Simulation summary

With PBEsol, we obtain for SrAl2Si2 in P-3m1 (remark: doubtful) a ρph(300 K) in the ab plane of 42.88 uOhm cm, a phonon contribution to the c-axis resistivity at 300 K of 111.5 uOhm cm, an EPC constant λ of 0.215 and an electron mean free path λ (300 K) of 13.23 nm. With PBEsol, we obtain for AgCuAl in P3m1 (at the lattice parameters of NiCuAl) a ρph(300 K) in the ab plane of 4.067 uOhm cm, a phonon contribution to the c-axis resistivity at 300 K of 2.916 uOhm cm, an EPC constant λ of 0.192 and an electron mean free path λ (300 K) of 26.29 nm. In experiments on unstrained Al (Fm-3m), the resistivity is 2.8 μΩ cm (bulk value) and the electron–phonon coupling constant is 0.38 (by McMillan's formula). In experiments on unstrained Al (fcc, Fm-3m), the resistivity is 2.7 μΩ cm (bulk). With r2SCAN, we obtain for Al in Fm-3m ((111)-plane biaxial strain: +0.8%) a ρph(300 K) in the ab plane of 2.188 uOhm cm, a phonon contribution to the c-axis resistivity at 300 K of 2.263 uOhm cm, an EPC constant λ of 0.387 and an electron mean free path λ (300 K) of 26.14 nm. Calculations on NaAlGa in P4/nmm (on the lattice of NaAlSi) with PBEsol (remark: doubtful) yield a ρph(300 K) in the ab plane of 18.98 uOhm cm, an EPC constant λ of 0.828 and an electron mean free path λ (300 K) of 7.146 nm. Calculations on tetragonal ZrH2 with r2SCAN yield a ρph(300 K) in the ab plane of 14.79 uOhm cm, a phonon contribution to the c-axis resistivity at 300 K of 14.53 uOhm cm, an EPC constant λ of 0.211 and an electron mean free path λ (300 K) of 14.46 nm. With PBEsol, we obtain for NbW in P4/nmm (4 + 4 superlattice) a ρph(300 K) in the ab plane of 7.017 uOhm cm, a phonon contribution to the c-axis resistivity at 300 K of 15.75 uOhm cm, an EPC constant λ of 0.324 and an electron mean free path λ (300 K) of 10.85 nm. In experiments on Ta2Si (I4/mcm) at ambient pressure, the resistivity is 124 μΩ cm (293 K). With PBEsol, we obtain for Ta2Si in I4/mcm (under 12 GPa pressure) a ρph(300 K) in the ab plane of 40.65 uOhm cm, a phonon contribution to the c-axis resistivity at 300 K of 23.44 uOhm cm, an EPC constant λ of 0.336 and an electron mean free path λ (300 K) of 5.914 nm. With r2SCAN, we obtain for IrAl2 in P4/mmm a ρph(300 K) in the ab plane of 6.633 uOhm cm, a phonon contribution to the c-axis resistivity at 300 K of 13.46 uOhm cm, an EPC constant λ of 0.437 and an electron mean free path λ (300 K) of 18.14 nm. Calculations on Ni3CuIn2 in P-6m2 (on the lattice of Ni3AgIn2) with PBEsol yield a ρph(300 K) in the ab plane of 20.54 uOhm cm, a phonon contribution to the c-axis resistivity at 300 K of 9.617 uOhm cm, an EPC constant λ of 0.221 and an electron mean free path λ (300 K) of 10.19 nm. When Be (P63/mmc) is measured, the resistivity is 3.13 μΩ cm (α, hcp, in the basal plane, 298 K). With r2SCAN, we obtain for Be in P6_3/mmc (remark: doubtful) a ρph(300 K) in the ab plane of 2.828 uOhm cm. Calculations on TaMo2CN2 in P3m1 (at the lattice parameters of TaNb2CN2) with PBEsol yield a ρph(300 K) in the ab plane of 30.89 uOhm cm, a phonon contribution to the c-axis resistivity at 300 K of 50.43 uOhm cm, an EPC constant λ of 0.521 and an electron mean free path λ (300 K) of 5.101 nm. Measurements on unstrained Li (bcc, Im-3m) find a resistivity of 8.55 μΩ cm (273 K) and a resistivity of 9.35 μΩ cm (295 K). Measurements on unstrained Li (phase not stated) find an electron–phonon coupling constant of 0.25 (point-contact (transport-like) lambda, free-electron model, point-contact spectroscopy). Calculations on hcp Li (uniaxially strained by -1.5% along [0001]) with r2SCAN yield a ρph(300 K) in the ab plane of 9.293 uOhm cm, a phonon contribution to the c-axis resistivity at 300 K of 9.045 uOhm cm, an EPC constant λ of 0.375 and an electron mean free path λ (300 K) of 11.47 nm. As measured, SnAs (Fm-3m) has a resistivity of 50 μΩ cm (298 K) and an electron–phonon coupling constant of 0.66 (single crystal, by McMillan's formula, inverted McMillan equation from Tc and calorimetric Debye temperature). With r2SCAN, we obtain for SnAs in I4mm a ρph(300 K) in the ab plane of 7.085 uOhm cm, a phonon contribution to the c-axis resistivity at 300 K of 73.03 uOhm cm, an EPC constant λ of 0.393 and an electron mean free path λ (300 K) of 13.23 nm. When Pt2Si (I4/mmm) is measured, the resistivity is 35.2 μΩ cm (film, 295 K, four-point probe). Calculations on alpha-Pt2Si ((001)-plane biaxial strain: +1%) with PBEsol yield a ρph(300 K) in the ab plane of 5.069 uOhm cm, a phonon contribution to the c-axis resistivity at 300 K of 4.068 uOhm cm, an EPC constant λ of 0.289 and an electron mean free path λ (300 K) of 34.47 nm. In the lab, Ti2InC (P63/mmc) at ambient pressure shows a resistivity of 20 μΩ cm (polycrystal, 295 K) and a resistivity of 20 μΩ cm (300 K). With PBEsol, we obtain for Ti2InC MAX phase (under 2.5 GPa pressure) a ρph(300 K) in the ab plane of 8.247 uOhm cm, a phonon contribution to the c-axis resistivity at 300 K of 37.81 uOhm cm, an EPC constant λ of 0.126 and an electron mean free path λ (300 K) of 19.07 nm. With r2SCAN, we obtain for NiAs-type PtSn in P63/mmc (-3.6% biaxial strain in the (0001) plane) a ρph(300 K) in the ab plane of 8.227 uOhm cm, a phonon contribution to the c-axis resistivity at 300 K of 14.73 uOhm cm, an EPC constant λ of 0.443 and an electron mean free path λ (300 K) of 12.13 nm. With PBEsol, we obtain for Nb3VN4 in P-6m2 a ρph(300 K) in the ab plane of 19.73 uOhm cm, a phonon contribution to the c-axis resistivity at 300 K of 24.65 uOhm cm, an EPC constant λ of 0.218 and an electron mean free path λ (300 K) of 10.04 nm. Experimentally, unstrained TiB2 (P6/mmm) has a resistivity of 9 μΩ cm (298 K, probably sintered sample) and a resistivity of 6.5 μΩ cm (single crystal, along c, 293 K). With r2SCAN, we obtain for AlB2-type TiB2 in P6/mmm (-3% biaxial strain in the (0001) plane) a ρph(300 K) in the ab plane of 4.705 uOhm cm, a phonon contribution to the c-axis resistivity at 300 K of 5.652 uOhm cm, an EPC constant λ of 0.103 and an electron mean free path λ (300 K) of 47.11 nm. Experimentally, Ag3Sn (Cu3Ti type (oP8), Pmmn) has a resistivity of 12.5 μΩ cm. Calculations on Ag3Sn in P-3m1 with PBEsol (remark: doubtful) yield a ρph(300 K) in the ab plane of 6.228 uOhm cm. As measured, unstrained Zn (P63/mmc) has a resistivity of 6.1 μΩ cm (single crystal, along c) and an electron–phonon coupling constant of 0.38 (by McMillan's formula, from measured Tc with mu* = 0.13). As measured, unstrained Zn (hexagonal, P63/mmc) has a resistivity of 5.9 μΩ cm (single crystal, in the basal plane, 298 K). With PBEsol, we obtain for hexagonal close-packed Zn ((0001)-plane biaxial strain: +1.2%) a ρph(300 K) in the ab plane of 6.883 uOhm cm, a phonon contribution to the c-axis resistivity at 300 K of 5.043 uOhm cm, an EPC constant λ of 0.418 and an electron mean free path λ (300 K) of 16.09 nm. With PBEsol, we obtain for Ti2GaC MAX phase (at the lattice parameters of Ti2AlC) a ρph(300 K) in the ab plane of 10.54 uOhm cm, a phonon contribution to the c-axis resistivity at 300 K of 47.03 uOhm cm, an EPC constant λ of 0.173 and an electron mean free path λ (300 K) of 12.55 nm. With PBEsol, we obtain for WMoCuAl5 in P4/mmm (remark: doubtful) a ρph(300 K) in the ab plane of 31.70 uOhm cm, a phonon contribution to the c-axis resistivity at 300 K of 16.31 uOhm cm, an EPC constant λ of 0.114 and an electron mean free path λ (300 K) of 28.09 nm. With r2SCAN, we obtain for Li3In2 in R-3m a ρph(300 K) in the ab plane of 10.56 uOhm cm, a phonon contribution to the c-axis resistivity at 300 K of 16.22 uOhm cm, an EPC constant λ of 0.327 and an electron mean free path λ (300 K) of 14.75 nm. With r2SCAN, we obtain for TiTaCN in P3m1 (at the lattice parameters of ZrTaCN) a ρph(300 K) in the ab plane of 62.88 uOhm cm, a phonon contribution to the c-axis resistivity at 300 K of 38.82 uOhm cm, an EPC constant λ of 0.525 and an electron mean free path λ (300 K) of 5.050 nm. With PBEsol, we obtain for B11 TiAg in P4/nmm a ρph(300 K) in the ab plane of 9.691 uOhm cm, a phonon contribution to the c-axis resistivity at 300 K of 16.82 uOhm cm, an EPC constant λ of 0.176 and an electron mean free path λ (300 K) of 17.75 nm. Calculations on Hf2CN in R-3m with r2SCAN yield a ρph(300 K) in the ab plane of 10.73 uOhm cm, a phonon contribution to the c-axis resistivity at 300 K of 11.84 uOhm cm, an EPC constant λ of 0.464 and an electron mean free path λ (300 K) of 9.743 nm. Calculations on TaHf2N3 in P-6m2 with r2SCAN yield a ρph(300 K) in the ab plane of 46.16 uOhm cm, a phonon contribution to the c-axis resistivity at 300 K of 88.49 uOhm cm, an EPC constant λ of 0.898 and an electron mean free path λ (300 K) of 2.277 nm. Calculations on ε-Ti2N in P42/mnm with PBEsol yield a ρph(300 K) in the ab plane of 32.26 uOhm cm, a phonon contribution to the c-axis resistivity at 300 K of 12.38 uOhm cm, an EPC constant λ of 0.317 and an electron mean free path λ (300 K) of 6.363 nm. In experiments on Mg (P63/mmc), the resistivity is 4.55 μΩ cm (single crystal, in the basal plane, 298 K), the resistivity is 3.9 μΩ cm (hcp, along c, 293 K) and the electron–phonon coupling constant is 0.29 (hcp, tunnelling, proximity tunnel effect). Calculations on hcp Mg with PBEsol yield a ρph(300 K) in the ab plane of 3.992 uOhm cm, a phonon contribution to the c-axis resistivity at 300 K of 3.335 uOhm cm, an EPC constant λ of 0.239 and an electron mean free path λ (300 K) of 26.32 nm. Calculations on LaNiBN in P4/nmm with PBEsol yield a ρph(300 K) in the ab plane of 18.73 uOhm cm, a phonon contribution to the c-axis resistivity at 300 K of 45.02 uOhm cm, an EPC constant λ of 0.528 and an electron mean free path λ (300 K) of 5.806 nm. Calculations on Hf2ZrC3 in P-3m1 with PBEsol yield a ρph(300 K) in the ab plane of 14.88 uOhm cm, a phonon contribution to the c-axis resistivity at 300 K of 14.70 uOhm cm, an EPC constant λ of 0.185 and an electron mean free path λ (300 K) of 22.92 nm. Experimentally, unstrained Pd (Fm-3m) has a resistivity of 10.73 μΩ cm (polycrystal, 298 K). Experimentally, unstrained Pd (fcc, Fm-3m) has a resistivity of 10.5 μΩ cm (295 K). With PBEsol, we obtain for fcc Pd (-3% biaxial strain in (001), no Poisson relaxation) a ρph(300 K) in the ab plane of 6.499 uOhm cm, a phonon contribution to the c-axis resistivity at 300 K of 6.300 uOhm cm, an EPC constant λ of 0.317 and an electron mean free path λ (300 K) of 8.795 nm.